Zr₂TiI₆ [P2₁/m]
functional: r2SCAN+rVV10
formation energy: -0.99 eV per atom

Cu₂Mn₅O₁₂ [P-1]
functional: r2SCAN+U
formation energy: -1.57 eV per atom

RbNaO [Pnma]
functional: r2SCAN+rVV10
formation energy: -1.23 eV per atom

CoFe₃O₆ [Cm]
functional: r2SCAN+U
formation energy: -1.50 eV per atom

Cs₂TlBiBr₆ [R-3]
functional: r2SCAN+rVV10
formation energy: -1.38 eV per atom

CaLa₂P₂ [I4/mmm]
functional: r2SCAN meta-GGA
formation energy: -1.42 eV per atom

Mg₃CrS₄ [I4/mcm]
functional: r2SCANh
formation energy: -1.52 eV per atom

SrLaCoO₄ [C2]
functional: r2SCAN+U
formation energy: -2.72 eV per atom

Na₅Fe₄O₉ [C2/m]
functional: r2SCAN+U
formation energy: -1.67 eV per atom

LaPt2Tl [Pmma]
functional: r2SCAN meta-GGA
formation energy: -0.86 eV per atom

Ca₂ThBr₆ [P3m1]
functional: rev-vdW-DF2
formation energy: -1.86 eV per atom

MgAuGa [P63/mmc]
functional: DFT (PBE)
formation energy: -0.40 eV per atom

Cu₂SnS₃ [C222]
functional: r2SCAN+rVV10
formation energy: -0.42 eV per atom
experiment: Cu2SnS3 (Cc): formation enthalpy -264 kJ/mol (from its formation enthalpy from sulphides)

half-Heusler MgPtSb [F-43m]
functional: DFT (PBE)
formation energy: -0.70 eV per atom

antifluorite Na₂Te
functional: DFT (PBE)
formation energy: -0.94 eV per atom
experiment: formation enthalpy -351.3 kJ/mol (298 K)

ZrTa₃O₆ [R-3]
functional: r2SCAN meta-GGA
formation energy: -2.87 eV per atom